{"formula": "orthorhombic CaB2C4", "sg": "Amm2", "xc": "r2SCAN, at 300 K with vibrations", "phonon-corrected volume V at 300 K from the r2SCAN meta-GGA [Å³ per atom]": 11.46}
{"formula": "Na24BeTe7F12", "sg": "Amm2", "xc": "r2SCAN, at 300 K with vibrations", "phonon-corrected volume V at 300 K from the r2SCAN meta-GGA [Å³ per atom]": 19.37}
{"formula": "hexagonal TmRu3B2", "sg": "P6/mmm", "xc": "r2SCAN, at 300 K with vibrations", "phonon-corrected volume V at 300 K from the r2SCAN meta-GGA [Å³ per atom]": 13.03, "experiment": "volume = 12.97 Å³/atom (diffraction)"}
{"formula": "Rb2LuSi4O10F", "sg": "P21/m", "xc": "r2SCAN, at 300 K with vibrations", "phonon-corrected volume V at 300 K from the r2SCAN meta-GGA [Å³ per atom]": 15.46, "experiment": "volume = 15.16 Å³/atom (298 K, diffraction)"}
{"formula": "cubic TiW3", "sg": "Fm-3m", "xc": "r2SCAN, at 300 K with vibrations", "phonon-corrected volume V at 300 K from the r2SCAN meta-GGA [Å³ per atom]": 15.86}
{"formula": "tetragonal BaLa2ZnO5", "sg": "I4/mcm", "xc": "r2SCAN, at 300 K with vibrations", "phonon-corrected volume V at 300 K from the r2SCAN meta-GGA [Å³ per atom]": 15.58, "experiment": "volume = 15.37 Å³/atom (diffraction)"}
{"formula": "rocksalt titanium(IV) carbide", "sg": "Fm-3m", "xc": "r2SCAN, at 300 K with vibrations", "phonon-corrected volume V at 300 K from the r2SCAN meta-GGA [Å³ per atom]": 10.23, "experiment": "volume = 10.13 Å³/atom (diffraction)"}
{"formula": "AlWO4", "sg": "Immm", "xc": "r2SCAN, at 300 K with vibrations", "phonon-corrected volume V at 300 K from the r2SCAN meta-GGA [Å³ per atom]": 10.03, "experiment": "AlWO4 (C2/m): volume = 9.78 Å³/atom (diffraction)"}
{"formula": "tetragonal Sr2TiNbO6", "sg": "I4/m", "xc": "r2SCAN, at 300 K with vibrations", "phonon-corrected volume V at 300 K from the r2SCAN meta-GGA [Å³ per atom]": 12.67}
{"formula": "monoclinic samarium orthoniobate", "sg": "P2/c", "xc": "r2SCAN, at 300 K with vibrations", "phonon-corrected volume V at 300 K from the r2SCAN meta-GGA [Å³ per atom]": 12.94}
{"formula": "inverse Heusler Fe2CoSi", "sg": "F-43m", "xc": "r2SCAN, at 300 K with vibrations", "phonon-corrected volume V at 300 K from the r2SCAN meta-GGA [Å³ per atom]": 10.91}
{"formula": "monoclinic tricalcium magnesium disilicate", "sg": "P21/c", "xc": "r2SCAN, at 300 K with vibrations", "phonon-corrected volume V at 300 K from the r2SCAN meta-GGA [Å³ per atom]": 11.88, "experiment": "volume = 11.68 Å³/atom (diffraction)"}